| Crystal | Symmetry | measured | Method | Mean atomic volume [A^3/atom] |
|---|---|---|---|---|
| scheelite-type zirconium germanate | - | volume = 10.41 Å³/atom (diffraction) | DFT (PBEsol) | 10.4 |
| SnSiO4 | I-4 | - | DFT (r2SCAN) | 17.8 |
| argutite (germanium dioxide) | - | volume = 9.26 Å³/atom (diffraction) | rigid-ion Morse (force field) | 9.4 |
| SrPdPt4 | P-6m2 | - | DFT (PBE) | 19.0 |
| trigonal InBSb₂ | P3m1 | - | DFT (PBEsol) | 25.3 |
| hexagonal Pd₅Sr | P6/mmm | volume = 18.66 Å³/atom (diffraction) | MACE-MPA-0 (machine-learned potential) | 19.3 |
| orthorhombic ordered Ga₀.₅Al₀.₅Sb₀.₇₅As₀.₂₅ | Fmm2 | - | DFT (PBE) | 28.3 |
| triclinic ordered Sn₀.₂₅Ge₀.₂₅Si₀.₅O₂ | P1̄ | - | DFT (PBE) | 9.5 |
| monoclinic ordered AlP₀.₇₅As₀.₂₅ | Cm | - | DFT (r2SCAN) | 21.0 |
| Ag2CuSn | P21/m | - | DFT (PBE) | 17.9 |
| rhombohedral WTiAgNaO₆ | R3 | - | CHGNet 0.3.0 (machine-learned potential) | 11.9 |
| monoclinic As₂Se₂S | C2/m | - | PBE+D3(BJ) | 22.1 |
| monoclinic ordered NiGe₀.₅Si₀.₅ | P2₁ | - | MACE-MPA-0 (machine-learned potential) | 12.1 |
| PdNiGe2 | Pmc21 | - | DFT (r2SCAN) | 14.7 |
| monoclinic AlInScN₃ | Cm | - | DFT (PBEsol) | 13.2 |
| monoclinic TaTiSi₄ | C2/m | - | DFT (PBEsol) | 14.4 |
| hexagonal ordered Sr₀.₅Ca₀.₅Mg₂ | P6₃mc | - | PET-MAD-S 1.6 (machine-learned potential) | 30.4 |
| trigonal Al₃GaN₃P | P3m1 | - | DFT (PBE) | 13.1 |
| cubic SnIn | Pm3̄m | - | MS2 | 25.5 |
| SnSi2Ge3 | P3m1 | - | MACE-MPA-0 (machine-learned potential) | 24.2 |
| monoclinic InSc₅N₆ | C2/m | - | PET-MAD-S 1.6 (machine-learned potential) | 11.5 |
| VFe2Al | Fm-3m | - | PET-OMat-S (machine-learned potential) | 11.6 |
| tetragonal ordered Mg₀.₅Zn₀.₅F₂ | P4̄2₁m | - | SevenNet-l3i5 (machine-learned potential) | 11.8 |
| hexagonal Mg₄AsBr₅ | P6̄2m | - | DFT (r2SCAN) | 28.8 |